| formula | symmetry | system | functional | remark | result | experimental value |
|---|---|---|---|---|---|---|
| VCr$_{7}$ intermetallic | I4/mmm | - | SevenNet-l3i5 (machine-learned potential) | - | formation energy -0.06 eV per atom | - |
| In$_{4}$Ga$_{2}$Se$_{5}$S | P3m1 | uniaxial strain ε = -1.2% along [1$\bar{1}$00] | HSE06+D3 | - | lattice constant a 3.869 Å; density 5.166 g/cm³; mean distance to the nearest neighbour 2.550 Å; shortest distance from S to its first shell of neighbours 2.512 Å; longest distance from S to its first shell of neighbours 2.518 Å | - |
| TiNbRh6Pb4 | Cmmm | - | PET-MAD-S 1.6 (machine-learned potential) | doubtful: it relaxed to a cell whose proportions differ from the given one's by over 8% | shear modulus (Hill average) 14.97 GPa; Young's modulus (Hill average) 43.19 GPa; Poisson's ratio (Hill average) 0.443; longitudinal speed of sound in a polycrystal 3.445 km/s; transverse speed of sound in a polycrystal 1.105 km/s; elastic Debye temperature 143.1 K | - |
| Sn$_{3}$Te$_{4}$ (tin telluride) | C2/m | under 4.5 GPa pressure | PET-MAD-S 1.6 (machine-learned potential) | - | volume 30.1 Å³ per atom | - |
| Ti$_{2}$Mo$_{2}$Ru intermetallic | I4/mmm | - | MACE-MPA-0 (machine-learned potential) | - | shear modulus (Hill average) 84.63 GPa; Young's modulus (Hill average) 225.7 GPa; elastic constant C11 410.5 GPa; elastic constant C12 126.8 GPa; elastic constant C13 131.4 GPa; elastic constant C33 429.4 GPa | - |
| MnPt3 | P4/mmm | - | WC | not the ground state | volume 14.7 Å³ per atom | MnPt3 (Pm-3m): volume 14.83 Å³/atom (diffraction) |
| Ba$_{2}$PbUO$_{6}$ (barium lead uranium oxide) | Fm$\bar{3}$m | - | HSE | - | computed smallest direct gap 2.723 eV; hole mass (harmonic mean over directions) 1.541 m_e | - |
| body-centered cubic Nb | - | - | GGA-PBEsol | doubtful: two programs disagree under PBEsol | refractive index at 589 nm 2.916 | refractive index 2.92 (at 527.6 nm) |
| Ce$_{2}$Pt$_{4}$ZnPb$_{3}$ intermetallic | P$\bar{4}$m2 | - | HSE | doubtful: it includes the strain energy of another functional's geometry | formation energy -0.82 eV per atom | - |
| CdSbTe2Cl | C2/m | - | HSE12 | - | electron effective mass 0.22 electron masses | - |
| tetragonal La₂PdZnSb₂O₂ | P4̄m2 | - | r²SCAN | - | formation energy -2.00 eV per atom | - |
| MgScInSiO$_{6}$ | R3 | - | HSE12s | - | computed band gap 5.45 eV | - |
| Zr$_{3}$C (zirconium carbide) | P6$_{3}$22 | - | r²SCAN | - | density 6.197 g/cm³; mean distance to the nearest neighbour 2.306 Å; lattice constant a 5.752 Å; lattice constant c 5.345 Å; mean distance from the C site to its 6 nearest neighbours 2.306 Å | - |
| MgScAl$_{6}$ intermetallic | P4/mmm | - | HSE | - | computed band gap 0.00 eV | - |
| Fe$_{9}$Ge (iron germanide) | C2/m | - | GGA-PBEsol | - | magnetic moment 1.99 μB per atom | - |
| CoAl6Ge2 | P-62m | P-62m order with 42% unlike pairs | r²SCAN | - | density of states within about 0.4 eV of the Fermi level 0.357 states/eV per atom | - |